Compound, Symmetry, Case, Theory, Calculated band gap [eV], experiment
K2CaC2O6, R-3m, +3% biaxial strain in the (0001) plane, DFT-LDA, 4.21, -
B2NP, Pmm2, -, r²SCAN+D3(BJ), 0.66, -
orthorhombic Ca2Si, Pnma, -, PBE0@PBE, 1.27, band gap 0.9 eV (298 K)
In6Ga2Se5S3, P3m1, -, HSE06@PBE, 1.10, -
ordered Rb0.5K0.5MgF3, P4/mmm, -, HSE06@PBE, 9.51, -
Sc2AsPO8, I-4m2, (001)-plane biaxial strain: +1.5%, mBJ, 5.19, -
GeSe, -, "nanosheet, in-plane εxx = εyy = +1.5%", DFT (PBE), 1.32, -
CsCl-type AlFe, -, P = 2.5 GPa, r2SCAN meta-GGA, 0.00, "AlFe (Pm-3m) at ambient pressure: band gap 0 eV (metallic, no gap)"
TiPtS4, P2/m, -, DFT-LDA, 0.34, -
wurtzite AlSb, -, (10-10)-plane biaxial strain: -2.25%, HSE06@PBE, 1.33, unstrained AlSb (F-43m): band gap 1.65 eV (300 K)
ordered Sn0.25Si0.75O2, Immm, "-3% (001) biaxial strain, out-of-plane dimension fixed", PBE+D3, 3.96, -
ordered Sn0.5Ge0.5Se2, P-42_1m, -, DFT (PBEsol), 0.00, -